{"formula": "InScAl₂O₆", "sg": "No. 8", "xc": "MACE-MPA-0 (machine-learned potential)", "volume per atom [Å^3/atom]": 10}
{"formula": "BaCo2Ge2", "sg": "I4/mmm", "xc": "SevenNet-0 (machine-learned potential)", "volume per atom [Å^3/atom]": 20}
{"formula": "LuBiO₄", "sg": "No. 14", "xc": "PBEsol", "volume per atom [Å^3/atom]": 13}
{"formula": "Ti₄MoIr₅", "sg": "No. 123", "xc": "r²SCAN", "volume per atom [Å^3/atom]": 15}
{"formula": "Cs₂InBiI₆", "sg": "No. 148", "xc": "PBEsol", "volume per atom [Å^3/atom]": 47}
{"formula": "Ta₂VO₆", "sg": "No. 136", "measured": "volume 11.05 Å³/atom (diffraction)", "xc": "PBEsol", "remark": "not the ground state", "volume per atom [Å^3/atom]": 11}
{"formula": "MgCdSn2O6", "sg": "R3", "xc": "r²SCAN", "volume per atom [Å^3/atom]": 12}
{"formula": "La₆GeSe₅", "sg": "No. 12", "xc": "PET-OMAD-S (machine-learned potential)", "volume per atom [Å^3/atom]": 28}
{"formula": "Ag2TeSO6", "sg": "Cm", "xc": "SevenNet-l3i5+D3(BJ) (machine-learned potential)", "volume per atom [Å^3/atom]": 15}
{"formula": "MgV₂O₂F₈", "sg": "No. 12", "xc": "MACE-MPA-0+D3(BJ) (machine-learned potential)", "volume per atom [Å^3/atom]": 16}
{"formula": "Ti₆AlInO₂", "sg": "No. 38", "xc": "SevenNet-0 (machine-learned potential)", "volume per atom [Å^3/atom]": 15}
{"formula": "SrAsF", "sg": "No. 63", "xc": "r²SCAN", "volume per atom [Å^3/atom]": 21}
{"formula": "CaRuCoAs2", "sg": "I-4m2", "xc": "PBEsol", "volume per atom [Å^3/atom]": 17}
{"formula": "Y₂Ni₂O₅", "sg": "No. 84", "xc": "LDA+U", "volume per atom [Å^3/atom]": 11}
{"formula": "K2NaP", "sg": "Cmcm", "xc": "PET-OMat-S+D3(BJ) (machine-learned potential)", "volume per atom [Å^3/atom]": 29}
{"formula": "TaNbW6S12Se4", "sg": "Imm2", "xc": "rVV10", "volume per atom [Å^3/atom]": 20}
{"formula": "Hf₂ZrSe₆", "sg": "No. 12", "xc": "rev-vdW-DF2", "volume per atom [Å^3/atom]": 25}
{"formula": "Mn₂Al₅Ga", "sg": "No. 58", "xc": "PBEsol", "volume per atom [Å^3/atom]": 16}
{"formula": "La₂Cu₂O₅", "sg": "No. 12", "measured": "La2Cu2O5 (Pbam): volume 12.52 Å³/atom (296 K, diffraction)", "xc": "r²SCAN", "volume per atom [Å^3/atom]": 14}
{"formula": "InSn₂", "sg": "No. 139", "xc": "PBEsol", "volume per atom [Å^3/atom]": 26}
{"formula": "Ag₃CuIn₃", "sg": "No. 194", "xc": "PET-OMAD-S (machine-learned potential)", "volume per atom [Å^3/atom]": 19}
{"formula": "TaMn₂S₆", "sg": "No. 12", "xc": "rVV10", "volume per atom [Å^3/atom]": 19}
{"formula": "CsKRb₂Ca₄As₄", "sg": "No. 107", "xc": "PET-OMAD-S (machine-learned potential)", "volume per atom [Å^3/atom]": 34}
{"formula": "KLaZr₂O₆", "sg": "No. 121", "xc": "MACE-MPA-0 (machine-learned potential)", "volume per atom [Å^3/atom]": 14}
{"formula": "Hf₂Zr₄GaSb₂", "sg": "No. 38", "xc": "HSE06", "volume per atom [Å^3/atom]": 22}
{"formula": "GeP", "sg": "No. 164", "measured": "GeP (C2/m): volume 20.75 Å³/atom (90 K, diffraction)", "xc": "LDA", "volume per atom [Å^3/atom]": 19}
{"formula": "SrGeSe₃", "sg": "No. 12", "xc": "PBEsol", "volume per atom [Å^3/atom]": 27}
{"formula": "Co₁₁Pb₅", "sg": "No. 221", "xc": "r²SCAN", "volume per atom [Å^3/atom]": 15}
{"formula": "Ta₈Pd", "sg": "No. 139", "xc": "HSE03", "volume per atom [Å^3/atom]": 18}
{"formula": "PdGa₃Sn", "sg": "No. 11", "xc": "PET-MAD-S 1.6 (machine-learned potential)", "volume per atom [Å^3/atom]": 19}
{"formula": "In5Sn2", "sg": "C2/m", "xc": "PBEsol", "volume per atom [Å^3/atom]": 26}
{"formula": "SmRh2Si2", "sg": "Fmmm", "xc": "MACE-MPA-0 (machine-learned potential)", "volume per atom [Å^3/atom]": 17}